crystal  symmetry  observed  functional  bulk elastic modulus [GPa]
rhombohedral Pt$_{2}$Mo$_{3}$Ta$_{3}$  R32, no. 155  -  PET-MAD-S 1.6 (machine-learned potential)  197
ZrV2C2  R-3m  -  HSE06  234
CdHgSeTe  Pm  -  Stillinger-Weber (force field)  47
fcc La  Fm-3m  bulk modulus 24.8 GPa (fcc)  PET-OMAD-S (machine-learned potential)  28
orthorhombic PtRuW$_{2}$  Cmmm, no. 65  -  PET-OMAD-S (machine-learned potential)  308
cubic Cu$_{4}$ZrLi  F-43m, no. 216  -  HSE06  105
tetragonal Zn$_{2}$TiSb  P4/mmm, no. 123  -  PET-OMAD-S (machine-learned potential)  98
monoclinic AlLiMg$_{2}$Se$_{4}$  Cm, no. 8  -  MACE-MPA-0 (machine-learned potential)  39
rock-salt SnTe  -  bulk modulus 37.8 GPa (isotropic average of measured elastic constants)  LDA  52
monoclinic Al$_{4}$N$_{3}$P  Pm, no. 6  -  PBEsol  153
SnSb4Te7  P-3m1  -  LDA  44
orthorhombic V$_{2}$TiC$_{2}$  Immm, no. 71  -  HSE06  225
hexagonal InKGe  P-6m2, no. 187  -  MACE-MPA-0 (machine-learned potential)  25
MgCd5HfO8  Immm  -  MACE-MPA-0 (machine-learned potential)  108
cubic RuSr$_{2}$H$_{6}$  Fm-3m, no. 225  -  PET-OMAD-S (machine-learned potential)  48
IrGaS  Pmn21  -  PET-OMat-S (machine-learned potential)  130
tetragonal RuCo$_{2}$Si$_{2}$  I4/mmm, no. 139  -  PET-OMat-S (machine-learned potential)  197
rhombohedral AgSbTe$_{2}$  -  AgSbTe2 (rocksalt (B1), disordered Ag/Sb, Fm-3m): bulk modulus 45 GPa (powder, 300 K, high-pressure X-ray diffraction)  PET-OMAD-S (machine-learned potential)  54
tetragonal GaAcCaO$_{4}$  I4mm, no. 107  -  PBEsol  148
tetragonal Al$_{2}$ZnNiCa  I4mm, no. 107  -  PET-OMat-S (machine-learned potential)  70
rhombohedral RhIr$_{3}$Sr$_{2}$  R-3m, no. 166  -  PET-OMat-S (machine-learned potential)  133
rhombohedral Al$_{2}$GaB$_{2}$P$_{5}$  R3m, no. 160  -  PBEsol  104
CaPb2Cl6  C2/m  -  rVV10  23
rhombohedral ordered In$_{0.6}$Al$_{0.4}$P$_{0.4}$As$_{0.6}$  R3m, no. 160  -  MACE-MPA-0 (machine-learned potential)  67